Within PET-MAD-S 1.6 (machine-learned potential), Cs<sub>4</sub>InNbBr<sub>12</sub> [R-3m] is found to have a volume of 36 Å3/atom. Ga<sub>2</sub>NAs [P3m1] was studied in PBE+D3, where its volume equals 17 Å3/atom. ThAs<sub>2</sub> [P4/nmm] was studied in PET-OMat-S (machine-learned potential), where its volume equals 24 Å3/atom. As measured, it has a volume of 23.86 Å³/atom (diffraction). AgLaNb2O7 [I-4m2] (at 2.5 GPa) was studied in DFT-PBE, where its volume equals 15 Å3/atom. In the lab, AgLaNb2O7 (I41/acd) at ambient pressure shows a volume of 14.63 Å³/atom (diffraction). Within DFT-PBE, double perovskite barium iron molybdate [Fm3̄m, No. 225] (pressurized to 1.5 GPa) is found to have a volume of 13 Å3/atom. As measured, Ba2FeMoO6 (Fm-3m) at ambient pressure has a volume of 13.13 Å³/atom (diffraction). ZrTiWSi<sub>6</sub> [P2] (+0.75% equibiaxial strain in (001)) was studied in DFT (r2SCAN), where its volume equals 15 Å3/atom. Within DFT-PBE, NiAs-type NiBi [P6<sub>3</sub>/mmc] is found to have a volume of 20 Å3/atom. Within DFT-PBE, Ga3P2Sb [P3m1] is found to have a volume of 24 Å3/atom. Within WC, NaAg<sub>4</sub>Br<sub>5</sub> [C2/m] (+0.8% equibiaxial strain in (001)) is found to have a volume of 23 Å3/atom. Sr<sub>2</sub>BiTaO<sub>6</sub> [Amm2] (-2% equibiaxial strain in (010)) was studied in SevenNet-0 (machine-learned potential), where its volume equals 17 Å3/atom. rock salt MgSe was studied in DFT-PBE, where its volume equals 21 Å3/atom. Within DFT-PBE, TaNi<sub>3</sub> [Pmmn] (uniaxial strain ε = -1.2% along [010]) is found to have a volume of 12 Å3/atom. When unstrained TaNi3 (Pmmn) is measured, the volume is 12.34 Å³/atom (diffraction). SrCaNi5Zn5 [Cmm2] was studied in DFT-PBE, where its volume equals 16 Å3/atom. Within DFT (r2SCAN), Ag<sub>3</sub>CuIn<sub>8</sub> [C222] (uniaxial strain ε = -1.6% along [100]) is found to have a volume of 22 Å3/atom. NiCO<sub>3</sub> [R-3c] (-0.5% equibiaxial strain in (0001)) was studied in DFT-PBE, where its volume equals 9 Å3/atom. As measured, unstrained NiCO3 (R-3c) has a volume of 8.98 Å³/atom (diffraction). Co<sub>2</sub>PtNi [Cmmm] was studied in EAM (force field), where its volume equals 12 Å3/atom. GaAs [R-3m] was studied in MACE-MPA-0 (machine-learned potential), where its volume equals 24 Å3/atom. Experiment gives GaAs (F-43m) a volume of 22.59 Å³/atom (diffraction). Within GFN1-xTB (tight binding), ordered Mo<sub>0.5</sub>W<sub>0.5</sub>Se<sub>2</sub> [P-6m2] (remark: doubtful: it relaxed to a cell whose proportions differ from the given one's by over 8%) is found to have a volume of 19 Å3/atom. SrLa<sub>2</sub>Hf<sub>3</sub>O<sub>9</sub> [P-3m1] was studied in DFT-PBEsol, where its volume equals 14 Å3/atom. Within DFT-PBE, InS [Pnnm] (+3.6% equibiaxial strain in (100)) is found to have a volume of 26 Å3/atom. Measurements on unstrained InS (Pnnm) find a volume of 23.29 Å³/atom (diffraction). Within rigid-ion Morse (force field), ScAlO3 [R3c] (-1.6% biaxial strain in the (0001) plane) is found to have a volume of 10 Å3/atom. Measurements on unstrained ScAlO3 (Pnma) find a volume of 9.30 Å³/atom (283 K, diffraction). Within DFT-PBEsol, La4TiCAs4 [P-6m2] (at 4 GPa) is found to have a volume of 29 Å3/atom. Within PBE+D3(BJ), trigonal Te [P3121] is found to have a volume of 32 Å3/atom. In experiments on it, the volume is 33.77 Å³/atom (diffraction). ordered AuGa<sub>1.5</sub>Al<sub>1.5</sub> [P-4m2] was studied in PET-MAD-S 1.6 (machine-learned potential), where its volume equals 16 Å3/atom.